LiFeS2O8 (space group C2/m, no. 12), at 2 GPa by DFT-PBE => largest spin moment on one atom 3.955 μB [expt.: LiFeS2O8 (P21/c) at ambient pressure: ordered moment 4.33 μB (for Fe, 1.85 K, neutron powder diffraction)]
VNbO4 (space group Imm2, no. 44) by LAK => largest spin moment on one atom 1.723 μB
K3Fe2ZnF9 (space group P4/mmm, no. 123) by DFT (r2SCAN) => largest spin moment on one atom 3.700 μB
V2AsPO8 (space group I-4) by LDA+U => largest spin moment on one atom 1.827 μB